Computed values

PBEsol run on CsIr₃Rb₂S₆ (space group #8), ε_biax = +2% in the (001) plane finished: volume = 21.6 Å³ per atom
WC run on CaP₄Sr₇ (space group #160) finished: volume = 38.2 Å³ per atom
PBEsol run on orthorhombic SrPbO3 (space group Pnma) finished: volume = 14.7 Å³ per atom [experiment: volume 14.54 Å³/atom (diffraction)]
PBEsol run on Hf₂NNbTi (space group #123) finished: volume = 16.1 Å³ per atom
r²SCAN run on CoN (space group F-43m), -3% uniaxial strain along [110] finished: volume = 9.3 Å³ per atom
r²SCAN run on Mg3ZnO4 (space group Pm-3m), -4.5% uniaxial strain along [111] finished: volume = 9.1 Å³ per atom
SevenNet-0 (machine-learned potential) run on Ge₃Pb₅Si₂ (space group #160) finished: volume = 28.9 Å³ per atom
HSE06 run on AlH₃Rb₃Sb₃Sc₂ (space group #146) finished: volume = 30.2 Å³ per atom
r2SCAN+rVV10 run on Fe₆GeZn (space group #123) finished: volume = 11.9 Å³ per atom
PET-OMAD-S (machine-learned potential) run on In₂SSe (space group #10) (remark: doubtful: it relaxed to a cell whose proportions differ from the given one's by over 8%) finished: volume = 24.3 Å³ per atom
PBEsol run on Heusler AlRu₂Ti (space group #225) finished: volume = 13.7 Å³ per atom
r2SCANh run on AgS₃ScSr (space group #63) finished: volume = 21.4 Å³ per atom
BLYP run on chalcopyrite MgP₂Si (space group #122) finished: volume = 21.9 Å³ per atom [experiment: volume 20.65 Å³/atom (diffraction)]
HISS+SOC run on Hf₂N₄OSTi₂ (space group #38) finished: volume = 16.7 Å³ per atom
r²SCAN run on GeSSnTe (space group #160) finished: volume = 26.9 Å³ per atom
PET-OMat-S (machine-learned potential) run on NOSb (space group #9), ε_biax = -0.5% in the (001) plane finished: volume = 20.8 Å³ per atom
rMS-RPBEl run on Rb2KIrCl6 (space group I4/m) finished: volume = 32.5 Å³ per atom
PBEsol run on GeNiPdZr (space group #216) finished: volume = 15.1 Å³ per atom
r²SCAN run on AlFe₄Sn₂V (space group #166) finished: volume = 12.9 Å³ per atom
PET-OMat-S (machine-learned potential) run on As₄Ti₃ (space group #62) finished: volume = 18.6 Å³ per atom
PET-OMat-S (machine-learned potential) run on La₃SSe₂Te₃Tl₃ (space group #8) finished: volume = 35.2 Å³ per atom
SOGGA run on rock salt TeZn finished: volume = 22.2 Å³ per atom [experiment: TeZn (F-43m): volume 28.08 Å³/atom (diffraction)]
r2SCAN+rVV10 run on Co₂InMn (space group #225) finished: volume = 13.3 Å³ per atom
SevenNet-l3i5 (machine-learned potential) run on GaGeV₄ (space group #123), ε_biax = +1% in the (001) plane finished: volume = 14.0 Å³ per atom